Simulation summary

r2SCAN+rVV10 run on beta-copper(I) iodide (P3̄m1) finished: volume = 26.2 Å³ per atom [experimental value: CuI (F-43m): volume = 27.74 Å³/atom (diffraction)]
PET-OMAD-S (machine-learned potential) run on tetragonal NiAuIn₄ (P4/mmm) finished: θD from the mean sound velocity = 215.3 K
LDA run on CuGeAsTe (R3m) finished: ΔHf = 0.01 eV per atom
HSE06 run on trigonal Cd₃SSe₂ (P31m) finished: calculated electronic band gap = 1.67 eV
HSE06 run on tetragonal In₄PAs₂Sb (P4̄m2) finished: electron effective mass m* = 0.03 m_0
r2SCAN run on hexagonal YPd₂Al (P6₃/mmc) finished: bulk resistivity at room temperature = 16.5 μΩ·cm
PBEsol+DMFT run on tetragonal ScRu₂P₂ (I4/mmm) finished: largest local d moment surviving at long times in the paramagnet = 0.000 μB, largest equal-time local magnetic moment of any d shell = 1.427 μB, quasiparticle mass enhancement factor m*/mb = 1.064
PET-OMAD-S (machine-learned potential) run on cubic Ba₂MgSeO₆ (Fm3̄m) finished: volume = 12.5 Å³ per atom
HSE06 run on wurtzite BP (P63mc), +0.8% uniaxial strain along [0001] finished: calculated electronic band gap = 1.79 eV [experimental value: unstrained BP (F-43m): band gap = 2.0 eV (298 K)]
HSE06 run on tetragonal HfAgGa₂ (P4/mmm) finished: near-Fermi-level density of states (DOS, window half-width ≈ 0.2 eV) = 0.249 states/eV per atom
mBEEF run on orthorhombic MoRh₂Cu (Pmmm) finished: calculated electronic band gap = 0.00 eV
r2SCAN run on orthorhombic MgPb₂S₂Se (Immm) finished: electron effective mass m* = 0.25 m_0